Task: estimate the r²SCAN-L result for Pt3Fe (P4/mmm, #123).
Answer: V/N 14.9 Å³/atom
When Pt3Fe (Pm-3m) is measured, the volume is 14.42 Å³/atom (diffraction).

Task: estimate the HISS result for Al2Rh3Fe (P4/mmm, #123) (under uniaxial strain of -3% in the [100] direction).
Answer: V/N 13.0 Å³/atom